Simulation summary

- InTe (Fm-3m, #225), at p = 4 GPa: PET-OMat-S (machine-learned potential) volume 28.7 Å³/atom [observed: InTe (Fm-3m) at ambient pressure: volume = 29.22 Å³/atom (diffraction)]
- BaSrHf2O6 (P4/mmm, #123), +1% axial strain in the [001] direction: DFT-PBEsol (remark: doubtful) hole eff. mass (directional harmonic avg.) 1.228 mₑ
- SnReS3Se (P3m1, #156), at p = 1.5 GPa: DFT-PBE density of states at the Fermi level 0.399 states/eV per atom, spin polarization near EF 75.43 %, maximum local spin moment 0.795 μB
- Pb4SSeTe2 (C2/m): MACE-MPA-0 (machine-learned potential) volume 32.0 Å³/atom
- Y2ScAlN4 (R3m, #160): r²SCAN+rVV10 hole eff. mass (directional harmonic avg.) 0.433 mₑ
- SnGe3Se4, two-dimensional crystal, in-plane strain: -0.8%, biaxial: DFT-PBE calculated Eg 0.96 eV
- Co3MnSiO7 (P6_3, #173): PBE+U volume 10.7 Å³/atom
- MgFeCr4O8 (Imm2, #44), uniaxially strained by +1.5% along [100], zero transverse strain: DFT-PBEsol magnetization M 0.29 μ_B/atom
- rock-salt TaC (Fm-3m, #225): DFT-PBEsol E_form -0.69 eV/atom [observed: formation enthalpy = -143.1 kJ/mol, or -0.7416 eV/atom (cubic, 298 K)]
- Na2Ba3Sr3 (R3m, #160): DFT-PBE near-Fermi-level density of states (DOS, window half-width ≈ 0.2 eV) 1.401 states/eV per atom
- LiC (P-6m2): WC near-Fermi-level density of states (DOS, window half-width ≈ 0.2 eV) 0.333 states/eV per atom
- chalcopyrite CuGaSe2 (I-42d), at 4 GPa: DFT-PBEsol lowest ω_opt(Γ) (< 0 if imaginary) 54.51 cm^-1
- PbI2, two-dimensional crystal: PW91 hole eff. mass (directional harmonic avg.) 1.348 mₑ, mean 2D Young's modulus 13.66 N/m
- Mn2SbPSe6 (R3, #146): rVV10 a-axis length 6.559 Å, c-axis lattice parameter 19.55 Å, density ρ 5.036 g/cc, average nearest-neighbour interatomic distance 2.464 Å, distance from selenium to the closest atom in its first coordination shell 2.314 Å, maximum first-shell Se–neighbour separation r_max 2.746 Å
- Sr2VSO6 (P-1, #2): PBE+U maximum local spin moment 1.880 μB
- WMoO6 (P2_1/m, #11), +0.75% (001) biaxial strain: rev-vdW-DF2 strain energy 1.217 meV atom⁻¹, mean biaxial stress (tension positive) 2.142 GPa
- Co2Cu (I4/mcm, #140): SCAN (remark: doubtful: it includes the strain energy of another functional's geometry) E_form 0.39 eV/atom
- GaP (F-43m, #216), using the GaAs cell parameters: LAK incompressibility 46 GPa [observed: unstrained GaP (zincblende, F-43m): bulk modulus = 88.7 GPa]
- HfSiO4 (Cmmm), +1.5% shear strain between [010] and [100]: SevenNet-l3i5 (machine-learned potential) strain energy 0.495 meV atom⁻¹, shear stress τ 1.024 GPa
- LaLuY2O6 (Pm, #6), -3% axial strain in the [010] direction: DFT (LDA) CBM effective mass 0.92 mₑ
- ScGe2SbTe5 (P3m1, #156), -1.2% (0001) biaxial strain: rev-vdW-DF2 hole eff. mass (directional harmonic avg.) 0.129 mₑ, strain energy 2.285 meV atom⁻¹, mean biaxial stress (tension positive) -1.027 GPa
- La3Al (Pm-3m, #221): MACE-MPA-0 (machine-learned potential) volume 30.9 Å³/atom
- TaVO5 (P2/m): DFT-PBE calculated direct band gap 0.648 eV
- In3Ga2AlSb6 (C222, #21): DFT-r2SCAN volume 32.0 Å³/atom
- InSbPAs (Pmm2, #25), (010) biaxial strain, ε∥ = +1.5%, ε⊥ = 0: DFT-PBE (remark: doubtful: the k-mesh, or the interpolation on it, may be too coarse) near-Fermi-level density of states (DOS, window half-width ≈ 0.2 eV) 0.260 states/eV per atom, Fermi-surface average of vF 5.593 10⁵ m/s
- ScNbO4 (P-4m2), at 6 GPa: GW (G0W0 from PBE) calculated Eg 2.90 eV [observed: ScNbO4 (P2/c): optical gap = 4.8 eV (from a fit with excitons, not a Tauc plot, at room temperature, by diffuse reflectance, on a powder)]
- ScGaN2 (R-3m), on the lattice of ScAlN2: DFT-PBEsol ε(0) 36.1
- RuIr (Pm-3m, #221), using the RuAl cell parameters: DFT-PBE near-Fermi-level density of states (DOS, window half-width ≈ 0.2 eV) 1.816 states/eV per atom, Fermi-surface average of vF 3.331 10⁵ m/s, spin polarization near EF 10.00 %, C11 15.55 GPa, C12 622.5 GPa, C44 241.5 GPa
- Mg6CdZnO8 (C2/m, #12): vdW-DF volume 10.6 Å³/atom
- wurtzite InN (P63mc): PET-OMat-S (machine-learned potential) lowest ω_opt(Γ) (< 0 if imaginary) 87.54 cm^-1
- Ba10InAl10Bi (Pmm2), +2.4% biaxial strain in the (001) plane, other dimensions held: SevenNet-l3i5 (machine-learned potential) strain energy 7.070 meV atom⁻¹, mean biaxial stress (tension positive) 1.362 GPa
- WMoN2 (P63/mmc): PET-OMat-S (machine-learned potential) lowest ω_opt(Γ) (< 0 if imaginary) 96.81 cm^-1